Simulation summary

[r²SCAN+rVV10] C7H9NO2S (No. 1), 2 GPa: calculated minimum direct band gap = 4.236 eV
[TPSSh] Ag2Cu2AlInGa2Se4Te4 (No. 5), biaxially strained by +2% in the (100) plane: calculated minimum direct band gap = 0.942 eV
[PET-OMat-S (machine-learned potential)] PdNi2AuIn2 (No. 65): formation energy = -0.13 eV atom⁻¹
[HSE06+D3] C8H10N14O4 (P-1), -2% biaxial strain in the (001) plane: calculated minimum direct band gap = 3.346 eV
[GGA-PBEsol] TiCo3B2 (No. 191): magnetization M = 0.03 Bohr magnetons per atom
[GGA-PBEsol] BiAlH6 (Fm-3m): N(E) within ~0.2 eV of EF = 0.101 states/eV per atom
[mBEEF] ordered Cd0.5Hg0.5S (No. 160), biaxially strained by +1.5% in the (10-10) plane: strain-induced change in total energy = 2.517 meV/atom, average of the two in-plane principal stresses (tension taken as positive) = 1.225 GPa
[HSE] CsCl-type lanthanum phosphide: calculated Eg = 0.00 eV
[SevenNet-l3i5 (machine-learned potential)] BaCeCo2O6 (No. 123) (remark: without LO-TO splitting): ω_max(Γ) = 457 cm-1
[vdW-DF-C09] HP1-SiS2 (P21/c), -1.2% uniaxial strain along [001]: mean atomic volume = 22.0 Å³/atom [lab value: unstrained SiS2 (I-42d): volume 21.34 Å³/atom (diffraction)]
[optB88-vdW] c-boron nitride, shear strain of +3.6% between the [110] and [001] directions: calculated minimum direct band gap = 8.363 eV [lab value: BN (hexagonal layered, P63/mmc): smallest direct gap 6.36 eV (film, 300 K, photocurrent excitation spectroscopy)]
[rVV10] C20H8S2 (P21/c) (remark: doubtful): harmonic mean of the directional hole effective masses = 2.902 m_e
[r²SCAN] Rh7Co (No. 139): formation energy = 0.01 eV atom⁻¹
[HSE] CaCuAuSn2 (No. 13): calculated Eg = 0.00 eV
[r²SCAN] BiTiF6 (No. 148), uniaxial strain ∥ [0001]: +1.5%: magnetization M = 0.12 Bohr magnetons per atom
[DFT-LDA] lead metasilicate (PbSiO3) (No. 221): harmonic mean of the directional hole effective masses = 0.439 m_e
[MS2] Y2C3N6 (No. 12), uniaxial strain ∥ [010]: -1%: calculated Eg = 2.69 eV
[MACE-MPA-0 (machine-learned potential)] CrNi6P (No. 123) (remark: without LO-TO splitting): ω_max(Γ) = 268 cm-1
[HSE] Sr2Y2O5 (P4/mmm): average electron effective mass = 0.38 m_e
[optPBE-vdW] BaIrRhO6 (No. 149), 2 GPa (remark: doubtful: the average over energy may be far from the value at the Fermi level itself, and can even change the other way): N(E) within ~0.2 eV of EF = 0.680 states/eV per atom
[GGA-PBEsol] NbCo3NiAg (No. 160): mean atomic volume = 12.2 Å³/atom
[HSE] Sc2RuCu (No. 225): N(E) within ~0.2 eV of EF = 0.464 states/eV per atom, mean carrier speed at the Fermi energy = 6.696 10⁵ m/s
[GGA-PBEsol] Pb2CrWO6 (No. 225), +1.6% strain along the [110] axis, no transverse cell relaxation: magnetization M = 0.20 Bohr magnetons per atom
[rVV10] ZrTaSTe3 (No. 156), biaxially strained by -1.5% in the (0001) plane (remark: doubtful): strain-induced change in total energy = 3.604 meV/atom